Computed values

| crystal | space group | case | lab value | theory | remark | result |
|---|---|---|---|---|---|---|
| LiAg2Al3O6 | C2/m | fixed LiAg2Ga3O6 cell | - | PBEsol | - | calculated minimum direct band gap 1.821 eV |
| Cs2KZrOH5 | I4mm | +1% uniaxial strain along [100], other dimensions held | - | GLLB-SC | - | calculated minimum direct band gap 5.058 eV |
| Sn4PbTe5 | I4 | - | - | HSE06 | doubtful: the cell's symmetry or starting geometry may have kept it from a lower structure | calculated minimum direct band gap 0.393 eV |
| InSbO3 | R3m | - | - | HLE17 | - | calculated minimum direct band gap 3.790 eV |
| Na2TaBiO6 | R3 | ε_biax = +0.8% in the (0001) plane | - | GLLB-SC | - | calculated minimum direct band gap 3.200 eV |
| BeHgS2 | R3m | - | - | HSE06 | - | calculated minimum direct band gap 1.823 eV |
| rutile-type ZrO2 | - | - | ZrO2 (monoclinic, P21/c): smallest direct gap 5.3 eV (electron energy loss spectroscopy) | TASK | - | calculated minimum direct band gap 4.881 eV |
| CaMgAsCl | R-3m | 3 GPa | - | LDA (VWN) | - | calculated minimum direct band gap 2.481 eV |
| 10H-SiC | P3m1 | - | SiC (3C, F-43m): smallest direct gap 6.0 eV (298 K) | PBEsol | - | calculated minimum direct band gap 3.012 eV |
| BaMgS2O8 | R-3 | - | - | evGW0@r²SCAN | - | calculated minimum direct band gap 9.687 eV |
| TiGeO4 | I-4m2 | +1.2% biaxial strain in the (001) plane | - | HSEsol | - | calculated minimum direct band gap 4.160 eV |
| Li2InGaSeTe3 | P1 | at 6 GPa | - | rVV10 | - | calculated minimum direct band gap 0.655 eV |
| CaAuH3 | R3m | - | - | HSE12s | - | calculated minimum direct band gap 2.726 eV; hole effective mass mh* harmonically averaged over directions 0.569 m0 |
| CaYNO | P4/mmm | - | - | B1WC | - | calculated minimum direct band gap 1.675 eV |
| BaCa2SeO6 | R-3 | (0001) biaxial strain, ε∥ = +2%, ε⊥ = 0 | - | HSE06 | - | calculated minimum direct band gap 4.666 eV; E_strained − E_unstrained 8.946 meV/atom; mean biaxial stress (tension positive) 4.782 GPa |
| NaLiAu2Pb2Te4 | P2 | -3% uniaxial strain along [100], other dimensions held | - | HSE06 | - | calculated minimum direct band gap 1.948 eV; E_strained − E_unstrained 4.038 meV/atom; σ (uniaxial, tension positive) -1.401 GPa |
| Hf3ZrS8 | P2/m | - | - | B3LYP | - | calculated minimum direct band gap 1.676 eV |
| kesterite Cu2ZnSnS4 | - | ε_biax = +1.2% in the (001) plane | - | HISS | - | calculated minimum direct band gap 2.053 eV; E_strained − E_unstrained 1.526 meV/atom; mean biaxial stress (tension positive) 1.010 GPa |
| Na3BiS4 | I-43m | - | - | r²SCAN+D3(BJ) | - | calculated minimum direct band gap 1.328 eV |
| HfSiC2 | Cm | fixed TiSiC2 cell | - | HSE06 | doubtful: a control may not isolate what it is meant to, or may not be quite as described | calculated minimum direct band gap 1.501 eV |
| ordered Al0.75Ga0.25P0.5As0.5 | Amm2 | uniaxial strain ε = +0.8% along [100] | - | r²SCAN-L | - | calculated minimum direct band gap 1.645 eV |
| InAl5As6 | C222 | - | - | HSE06 | - | calculated minimum direct band gap 2.131 eV; hole effective mass mh* harmonically averaged over directions 0.240 m0; Voigt–Reuss–Hill shear modulus 41.44 GPa; E_Hill 104.4 GPa; ν_VRH 0.260; Vickers hardness (empirical model) 6.257 GPa |
| ordered Sc0.5Al0.5N | P4/nmm | - | - | HSE06 | - | calculated minimum direct band gap 1.288 eV |
| InAlB2P4 | Pmm2 | - | - | evGW0@PBEsol | - | calculated minimum direct band gap 1.151 eV |
| Ca2AuO2Br | R-3m | ε_biax = -3% in the (0001) plane | - | HSE06 | - | calculated minimum direct band gap 3.967 eV; E_strained − E_unstrained 14.96 meV/atom; mean biaxial stress (tension positive) -4.143 GPa |
| In2Al5As6Sb | R3m | - | - | evGW0@r²SCAN | doubtful | calculated minimum direct band gap 0.741 eV |
| ordered Cs0.75K0.25Au | Pm-3m | fixed Cs3RbAu4 cell | - | r²SCAN | - | calculated minimum direct band gap 1.818 eV |
| MgGa2HfO6 | R3 | uniaxial strain ε = -1.2% along [11-20] | - | r²SCAN+D3(BJ)-ATM | - | calculated minimum direct band gap 4.438 eV |
| YAgSeS | P3m1 | ε_biax = -0.5% in the (0001) plane | - | BLYP | - | calculated minimum direct band gap 1.750 eV |
| C6N4 | P2_1/c | 0.5 GPa | - | MS0 | - | calculated minimum direct band gap 2.376 eV |
| Cd6Zn2Se5Te3 | P3m1 | - | - | SCAN | - | calculated minimum direct band gap 0.333 eV |
| KNaPH | P3m1 | - | - | HSE06 | - | calculated minimum direct band gap 2.173 eV; hole effective mass mh* harmonically averaged over directions 0.976 m0 |